Simulation summary

| formula | symmetry | case | functional | V/N [Å3/atom] | measured |
|---|---|---|---|---|---|
| AlGa2P2Sb | No. 156 | under 1.5 GPa pressure | PBEsol+D3 | 22.3 | - |
| Ni2LaGe2 | No. 139 | - | LDA | 16.6 | - |
| Zn4PdCu2 | No. 139 | - | BEEF-vdW | 15.5 | - |
| Ga2Al2PAs3 | Fmm2 | - | PET-OMat-S (machine-learned potential) | 22.9 | - |
| Mg3HgS2Te2 | No. 156 | - | r2SCAN | 28.3 | - |
| Hf2PbSrO6 | No. 44 | - | PBEsol | 13.6 | - |
| N2SeS2O2 | C2/c | at 1 GPa | HSE06+D3(BJ) | 16.7 | - |
| hexagonal gallium nitride | - | - | PBEsol | 11.4 | volume 11.52 Å³/atom (diffraction) |
| NiZnTe | P4/nmm | - | r2SCAN | 17.4 | - |
| Bi3ScSe2Te4 | No. 6 | - | SevenNet-0+D3(BJ) (machine-learned potential) | 30.5 | - |
| AlIn2NAs2 | No. 8 | - | PET-OMAD-S (machine-learned potential) | 21.3 | - |
| rhombohedral LAO | - | -1.6% axial strain in the [0001] direction | MS1 | 10.9 | unstrained LaAlO3 (R-3c): volume 10.85 Å³/atom (diffraction) |
| SbRh3 | No. 221 | +1.2% isotropic strain within the (001) plane | r2SCAN | 15.3 | - |
| CdAg2GeSeTe3 | No. 8 | - | HSE06 | 30.9 | - |
| AlZnScO4 | No. 160 | -1.2% axial strain in the [0001] direction | r2SCAN | 10.8 | - |
| ThLi2Rb2O4 | No. 12 | - | PBEsol | 15.9 | - |